Simulation summary

Compound, Space group, Case, Functional, Remark, Result, experimental value
TiSnO₄, "I4̄m2, tetragonal", -, r²SCAN, -, length of lattice vector a 3.861 Å; c lattice constant 10.21 Å; density 5.032 g/cm³; average nearest-neighbor distance 1.989 Å; shortest Sn–X distance (X in the first shell) 2.009 Å; maximum distance from Sn to its first-shell neighbors 2.120 Å, -
B₂NP, "P4̄m2, tetragonal", "ε_[001] = -1%, uniaxial", r2SCAN+D4, -, volume 8.6 A^3/atom, -
Zr₃Hf₃Ge₂Si, "P6̄2m, hexagonal", -, HSE, -, formation energy from the elements -0.82 eV/atom, -
rutile titanium(IV) oxide, -, shear strain of +5.4% between the [110] and [001] directions, LC-ωPBE, -, calculated lowest direct band-gap energy E_dir 8.732 eV, "unstrained TiO2 (rutile, P42/mnm): smallest direct gap 3.2 eV"
KIF2, P63/mmc, -, vdW-DF3-opt1, without LO-TO splitting, top zone-centre optical mode 467 1/cm, -
Nb3Si2, P4/mbm, -, PET-OMat-S (machine-learned potential), -, formation energy from the elements -0.65 eV/atom, -
PdAuIn2, P-3m1, -1.5% biaxial strain in the (0001) plane, DFT-LDA, without LO-TO splitting, top zone-centre optical mode 197 1/cm, -
CaO2, Cmcm, on the lattice of SrO2, LDA+SOC, -, lowest optical-branch frequency at the BZ center (negative for an imaginary mode) 58.75 1/cm, -
LiPbBr3, P21/m, -, GGA-PBEsol, -, ε_s 10.8, -
Cs2TaOF5, I4mm, -, GGA-PBEsol, -, volume 21.5 A^3/atom, -
AgRhS₂, "R3̄m, rhombohedral", -, SevenNet-l3i5 (machine-learned potential), -, volume 20.0 A^3/atom, -
Ni₂CuIn, "P4/mmm, tetragonal", -, GGA-PBEsol, without LO-TO splitting, top zone-centre optical mode 250 1/cm, -
Ti₃PtS₃Se₅, "P3m1, trigonal", -, vdW-DF2, -, calculated band gap 0.00 eV, -
Rh₅Co, "P4/mmm, tetragonal", -, vdW-DF2, -, magnetization M 0.00 μB/atom, -
LaMn₂AlGaC, "P4mm, tetragonal", -, r²SCAN, -, magnetization M 0.88 μB/atom, -
ordered Hf₀.₅Zr₀.₅S₂, "P2/m, monoclinic", "ε_[010] = -3%, uniaxial", SevenNet-0+D3(BJ) (machine-learned potential), -, lowest optical-branch frequency at the BZ center (negative for an imaginary mode) 27.28 1/cm, -
C15 TiCo₂, -, shear strain of +5.4% between the [001] and [110] directions, r²SCAN, -, average nearest-neighbor distance 2.418 Å; shortest Co–X distance (X in the first shell) 2.282 Å; maximum distance from Co to its first-shell neighbors 2.370 Å, -
Y₃HfZn₄, "P4/mmm, tetragonal", -, r2SCAN+SOC, -, volume 21.2 A^3/atom, -
4H-SiC, P63mc, at 5 GPa, r²SCAN, -, length of lattice vector a 3.055 Å; c lattice constant 10.00 Å; density 3.293 g/cm³; average nearest-neighbor distance 1.871 Å; shortest C–X distance (X in the first shell) 1.870 Å; maximum distance from C to its first-shell neighbors 1.881 Å, "SiC (4-layer polytype, P63mc) at ambient pressure: density 3.19 g/cm³ (ceramic, sintered, mixed 4H/6H, powder with 0.22 wt% O); SiC (4H, P63mc) at ambient pressure: a = 3.079, c = 10.073 Å"
Sc2NiAg, Fm-3m, -, PBEsol+DMFT, -, largest long-lived d-shell local moment in the paramagnetic state 0.082 Bohr magnetons; largest equal-time local magnetic moment of any d shell 1.015 Bohr magnetons; mass enhancement factor 1.108, -
La₂NiSi, "R3m, rhombohedral", -, r2SCAN+SOC, -, average DOS within approximately ±0.2 eV of the Fermi level 0.697 states/eV per atom; average Fermi velocity 2.814 10⁵ m/s, -
magnesium metaborate (MgB₂O₄), "C2/c, monoclinic", -, GGA-PBEsol, -, volume 7.9 A^3/atom, -
Sr₂Au₄ZnAgAl₄, "C2/m, monoclinic", -, PET-OMat-S (machine-learned potential), -, volume 21.4 A^3/atom, -
Ca5Se4Te, I4/m, -, WC, doubtful, m_e* 0.36 m0, -
Li₃PS₃, "R3m, rhombohedral", -, GGA-PBEsol, -, volume 17.8 A^3/atom, -
Na₆OTe₂, "P3̄m1, trigonal", -, SevenNet-l3i5 (machine-learned potential), -, Hill-averaged shear modulus G_H 14.52 GPa; modulus of elasticity (Hill average) 36.36 GPa; elastic modulus C11 46.34 GPa; elastic modulus C12 14.17 GPa; elastic modulus C13 15.68 GPa; elastic modulus C33 36.86 GPa, -
LaZn2GaAl, Imm2, -, GGA-PBEsol, -, lowest optical-branch frequency at the BZ center (negative for an imaginary mode) 84.14 1/cm; EPC constant λ 0.319; conduction-electron mean free path at room temperature 10.90 nm, -
WMoS3Te, P3m1, -, LDA (VWN), -, calculated band gap 0.16 eV, -
PdAg, "P6̄m2, hexagonal", -, DFT-LDA, -, volume 15.0 A^3/atom, -
PtTe, "Cmcm, orthorhombic", -, r2SCAN+SOC, -, volume 22.3 A^3/atom, PtTe (P63/mmc): volume 19.93 Å³/atom (diffraction)
BaSr₂NiO₄, "C2/c, monoclinic", -, GGA-PBEsol, doubtful, hole effective mass (harmonic mean over directions) 5.077 m0, -
MgYAgCu, F-43m, -, GGA-PBEsol, doubtful: two programs disagree under PBEsol, EPC constant λ 0.656, -